When KCu6P2 (space group P4/mmm) is calculated with DFT-r2SCAN, the small-sphere absorption in water over the 400–700 nm range is 23 μm²/μm³ and the small-sphere absorption in water over the 700–1350 nm range is 11 μm²/μm³.
When monoclinic MnPo2O6 (space group P2_1/c, #14) is calculated with r2SCAN+U, the magnetization is 0.28 T.
When wurtzite InP is calculated with r2SCAN+rVV10, the me* (DOS) is 0.087 m₀, the electron effective density of states (Nc) at 300 K is 6.4e+17 cm⁻³, the energy distance from the lowest conduction band to the next is 0.35 eV, the hole eff. mass is 0.70 m₀, the valence band DOS mass is 1.1 m₀ and the effective DOS Nv (T = 300 K) is 2.9e+19 cm⁻³. Experimentally, InP (P63mc) has a hole mass of 0.81 m_e (nanostructure, along c, magneto-photoluminescence up to 29 T).
We ran DFT-r2SCAN on triclinic TiMgO3 (space group P-1, #2) and found that its Ti 3d electron count per atom (filled states) is 2.0, its occupied Ti 3d band center relative to the valence band maximum is -2.55 eV, its O 2p electron count per atom (filled states) is 5.1 and its occupied O 2p band center relative to the valence band maximum is -1.81 eV.
When tetragonal MoF4 (space group P4_2/mnm, #136) is calculated with DFT-HSE06, the calculated Eg^dir is 2.70 eV.
When tetragonal Sn2KI5 (space group I4/mcm, #140) is calculated with r2SCAN+rVV10, the occupied I 5p band center relative to the valence band maximum is -1.62 eV.
When monoclinic PdBa5N (space group C2/c, #15) is calculated with DFT-r2SCAN, the mean atomic volume is 51.8 Å3/atom.
We ran DFT-r2SCAN on Sc13Ni6In (space group R-3m) and found that its partial DOS of Sc 3d states at EF per eV and Sc atom is 0.93, its partial DOS of Ni 3d states at EF per eV and Ni atom is 0.31, its partial DOS of In 5s states at EF per eV and In atom is 0.024 and its partial DOS of In 5p states at EF per eV and In atom is 0.54.
When monoclinic Fe2LiBr6 (space group C2/c, #15) is calculated with r2SCAN+U+rVV10, the separation of the two highest valence bands in the VBM spin channel is 0.10 eV.
When hexagonal Sn3In (space group P-6m2, #187) is calculated with DFT-r2SCAN, the formation energy per atom is 0.19 eV/atom.
When TlBaPuCl6 (space group P-31c) is calculated with DFT-HSE06, the calculated electronic band gap is 3.59 eV.
We ran r2SCAN+rVV10 on monoclinic AuSbSe (space group Cm, #8) and found that its DOS at the Fermi level is 0.22 per eV per atom.